Computed values

PBEsol predicts that NaVW2O8 (space group P2) has a magnetization M of 0.17 Bohr magnetons per atom. r2SCAN+U gives Sr2CeZrO6 (space group P21/c) a magnetization M of 0.00 Bohr magnetons per atom. r2SCAN predicts that Ag2Se (silver(I) selenide) (space group Fm-3m) has a magnetization M of 0.00 Bohr magnetons per atom. r2SCAN+rVV10 predicts that K4Se3 (space group R-3m) has a magnetization M of 0.00 Bohr magnetons per atom. r2SCAN+U predicts that MnSb2O6 (manganese antimonate) (space group P321) has a magnetization M of 0.00 Bohr magnetons per atom. As measured, it has a saturation moment per atom of 0.5444 μB (trigonal chiral layered, powder, in a saturating field, 2.4 K, pulsed-field magnetisation). r2SCAN predicts that LiCo2S2 (space group P4mm) has a magnetization M of 0.00 Bohr magnetons per atom. r2SCANh predicts that Li5CuO3 (space group Immm) has a magnetization M of 0.00 Bohr magnetons per atom. r2SCAN gives YbAuIn4 (space group Cmcm) a magnetization M of 0.00 Bohr magnetons per atom.